DFT results

[RPBE] Ac2SbTe in P4/mmm, (001) surface: ΔE_H (RPBE) = 0.06 eV, ΔE_ads(CO) at the RPBE level = -0.34 eV, relative adsorption energy Ead(H) − Ead(CO) at the RPBE level = 0.40 eV
[r2SCAN+rVV10] BiMgAsTe4 in C2/m, monoclinic: decomposition energy (negative if stable) = 43 meV per atom
[DFT-r2SCAN] IrZn in Pm-3m, cubic: formation energy from the elements = -0.17 eV per atom
[DFT-HSE06] Tl2Ti2O7 in Fd-3m, cubic: theoretical energy gap = 0.63 eV
[r2SCAN+rVV10] NaBiF6 in R-3, rhombohedral: formation energy from the elements = -2.37 eV per atom
[HSE06 with charged-cell correction] crystal of WSe2 grown at anion share 0.5 and a temperature of 1100 °C, with niobium doping of 10^20.65 per cm³: thermal ionisation energy of the acceptor = 0.139 eV
[DFT-PBE] LaThTc4 in P-3m1, trigonal: magnetization M = 0.00 μ_B/atom
[DFT-r2SCAN] LiAgO2 in P4/mbm, tetragonal: D_calc = 5.36 g cm⁻³, decomposition energy (negative if stable) = 81 meV per atom, crystal binding energy relative to isolated atoms = 3.34 eV per atom
[DFT-r2SCAN] BaMgH4 in Cmcm: D_calc = 3.40 g cm⁻³, decomposition energy (negative if stable) = 5 meV per atom, crystal binding energy relative to isolated atoms = 2.69 eV per atom
[DFT-r2SCAN] SmCuO2 in R-3m, rhombohedral, O interstitial (remark: 4f moments left out): interstitial oxygen binding energy = 0.95 eV, relaxation volume of one O interstitial = 1.2 Å^3, change in total cell magnetisation on addition of one oxygen atom = 2 μ_B, magnitude of the volume change on inserting one O atom = 1.2 Å^3
[DFT-r2SCAN] Cs2RbYF6 in Fm-3m, cubic: atomic volume = 22.5 Å3/atom [measured: volume 22.29 Å³/atom (diffraction)]
[DFT-r2SCAN] CaC2-type BaO2: D_calc = 5.65 g cm⁻³, decomposition energy (negative if stable) = -208 meV per atom, crystal binding energy relative to isolated atoms = 4.66 eV per atom [measured: density 5.43 g/cm³ (tetragonal)]